Within PBEsol, CoFeNiPd (space group No. 47) (under +1.2% shear between [001] and [100]) is found to have a magnetization M of 1.4 Bohr magnetons per atom. Measurements on unstrained Fe0.25Co0.25Ni0.25Pd0.25 (alloy, Fm-3m) find a saturation moment per atom of 1.478 μB (magnetization isotherm at 50 K). Within PBE, Bi₂FeAlO₆ (space group R3) (-1% uniaxial strain along [0001]) (remark: not the ground state) is found to have a magnetization M of 0.5 Bohr magnetons per atom.